Q: What does r²SCAN give for Mg2GeSiN4 [Pc, #7]?
A: The shear modulus is 102 GPa and the Young's modulus is 256 GPa.

Q: What does r²SCAN give for Ni7As [Fm-3m, #225]?
A: The shear modulus is 82 GPa and the Young's modulus is 217 GPa.

Task: estimate the GGA-PBEsol result for Ti6SnBi [Pm-3, #200].
Answer: shear modulus 24 GPa and Young's modulus 67 GPa

Task: estimate the r²SCAN result for MnCo3Ga2 [Cmmm, #65].
Answer: shear modulus 91 GPa and Young's modulus 231 GPa

Task: estimate the r²SCAN result for PtBe4Al [F-43m, #216].
Answer: shear modulus 141 GPa and Young's modulus 330 GPa

Task: estimate the r²SCAN result for Hf2TiN3 [I4/mmm, #139].
Answer: shear modulus 167.7 GPa and Young's modulus 418 GPa

Task: estimate the r²SCAN result for NbNi5 [F-43m, #216].
Answer: shear modulus 112 GPa and Young's modulus 289 GPa

Q: What does r²SCAN give for ZrCrMn [Pm, #6]?
A: The shear modulus is 66 GPa and the Young's modulus is 158 GPa.

Q: What does r²SCAN give for KFe2S3 [Cmcm]?
A: The shear modulus is 11 GPa and the Young's modulus is 29 GPa.

Q: What does r²SCAN give for Zr2Ni2In [P4/mbm, #127]?
A: The shear modulus is 65 GPa and the Young's modulus is 168 GPa.

Q: What does r2SCAN+U+rVV10 give for cubic nickel oxide?
A: The shear modulus is 110 GPa and the Young's modulus is 283 GPa.
When it is measured, the shear modulus is 90.77 GPa (single crystal, 298 K) and the Young's modulus is 220 GPa (298 K, fully dense).

Q: What does r²SCAN give for Ba2Ta2O7 [Fd-3m, #227]?
A: The shear modulus is 94 GPa and the Young's modulus is 238 GPa.